Crystal  Space group  System  expt.  Theory  Remark  Result
Mg2HgSe3  P-3m1, trigonal  -  -  PET-OMat-S (machine-learned potential)  -  lowest ω_opt(Γ) (< 0 if imaginary) -53.19 cm^-1
InGa2As3  P3m1  +1.6% biaxial strain in the (10-10) plane  -  r2SCAN  doubtful: the gap is so narrow that the bands may be crossed or inverted  calculated band gap 0.1 eV
BiCs3SbCl9  P3m1, trigonal  -  -  RPBE  -  calculated band gap 2.9 eV
GaV2Li4  Pbam, orthorhombic  -  -  PBE  -  E_form 0.3 eV per atom
Sn3SSeTe  I4mm  -  -  PBEsol  -  average volume per atom 27 Å3/atom
tetragonal TiBaO3  -  pressure: 8 GPa  -  PET-OMAD-S (machine-learned potential)  -  lowest ω_opt(Γ) (< 0 if imaginary) -42.53 cm^-1
SrTiPt2Ga2  Imm2  at 2 GPa  -  PBEsol  -  average volume per atom 19 Å3/atom
TlSr2AsI2  P-6m2, hexagonal  (0001) in-plane biaxial strain of +2.25%  -  PET-MAD-S 1.6 (machine-learned potential)  without LO-TO splitting  top zone-centre optical mode 163 cm^-1
rocksalt CsCl  Fm-3m, cubic  -  CsCl (CsCl type, Pm-3m): band gap 8.3 eV (mostly low-temperature values)  GW (G0W0@LDA)  -  calculated direct band gap 7.517 eV
ScAlN2  C2/m  -1% uniaxial strain along [001]  -  PBE  -  calculated band gap 0.7 eV
NbTiSi4  Pmma, orthorhombic  -4.5% biaxial (001) strain at constant perpendicular cell length  -  r2SCAN  -  N(E) within ~0.4 eV of EF 0.299 states/eV per atom; strain energy Es 92.28 meV/atom; mean biaxial stress (tension positive) -24.85 GPa
SnPbGe2  Pmm2  +1.5% shear strain between [010] and [100]  -  PBEsol  -  average distance from each atom to its closest neighbor 2.616 angstrom; shortest Pb nearest-neighbour distance 2.721 angstrom; largest Pb–ligand distance in the first coordination shell 2.867 angstrom
Cs2TeSe2  Cmc21, orthorhombic  uniaxial strain ε = -0.8% along [010]  -  GLLB-SC  -  direction-averaged hole mass mh (harmonic mean) 2.354 mₑ
Al2LaBO6  R32, rhombohedral  -  -  PBE  -  calculated direct band gap 3.084 eV
stishovite (SiO2)  P42/mnm, tetragonal  -  -  MACE-MPA-0 (machine-learned potential)  -  energy difference ΔE with respect to the P1 phase 166.5 meV/atom
ordered SnS0.5Se1.5  P-3m1, trigonal  12% unlike-species pairs, P-3m1 ordering  -  LDA  -  calculated band gap 0.5 eV
ordered PbS0.5Se0.5  R-3m, rhombohedral  [1-100]–[0001] shear strain: +1.5%  -  MACE-MPA-0 (machine-learned potential)  -  strain energy Es 0.678 meV/atom; shear component of the stress tensor 0.506 GPa
cubic SnSrO3  Pm-3m, cubic  -  SnSrO3 (Pnma): optical gap 3.88 eV (298 K, direct allowed transition, undoped, UV-visible absorption)  r2SCAN  -  calculated band gap 2.1 eV
RhSi  P21/c, monoclinic  (001) in-plane biaxial strain of -1.5%  unstrained RhSi (P21/c): volume 13.04 Å³/atom (diffraction)  PET-OMAD-S (machine-learned potential)  -  average volume per atom 13 Å3/atom
ScAu2  I4/mmm  on the lattice of ScCu2  -  LAK  -  N(E) within ~0.2 eV of EF 0.259 states/eV per atom; average vF 6.870 10⁵ m/s
CsSrF3  Pm-3m  -  -  WC  -  calculated band gap 6.4 eV
ZnNaCO3F  P-6m2, hexagonal  pressure: 6 GPa  -  mBJ  doubtful  direction-averaged hole mass mh (harmonic mean) 3.944 mₑ
Ga4PAs2Sb  Pm, monoclinic  -  -  PBE  -  volumetric mass density 4.936 g/cm³; average distance from each atom to its closest neighbor 2.469 angstrom; lattice parameter along the a axis 5.795 angstrom; cell parameter along the b axis 4.104 angstrom; c lattice constant 8.225 angstrom; conventional-cell β 90.04 deg
Li3La  Fm-3m  -  -  PBEsol  -  N(E) within ~0.2 eV of EF 1.229 states/eV per atom; average vF 2.033 10⁵ m/s